r2SCAN+D3(BJ) predicts that monoclinic TiSn2Se6 (titanium tin selenide) in C2/m has a volume of 25 Å³/atom.
WC predicts that hexagonal Pt-Sn-Pb compound Pt2SnPb in P-6m2 has a volume of 21 Å³/atom.
DFT-PBEsol predicts that rhombohedral Ba2PI in R3m has a volume of 39 Å³/atom.
DFT-r2SCAN predicts that TiRh2NiB in P4/mmm has a volume of 13 Å³/atom.
DFT-r2SCAN predicts that GaAl3N3As in R3m has a volume of 13 Å³/atom.
DFT-HSE06 predicts that monoclinic CaPbHfZrO6 in Cm has a volume of 13 Å³/atom.
SCAN gives D019 Fe3Sn in P63/mmc ((0001) biaxial strain, ε = +2.4%) a volume of 14 Å³/atom. Measurements on unstrained Fe3Sn (P63/mmc) find a volume of 13.98 Å³/atom (diffraction).
r2SCAN+SOC predicts that tetragonal Ta-Co-Ru compound Ta2CoRu5 in I4/mmm (pressurized to 1.5 GPa) has a volume of 14 Å³/atom.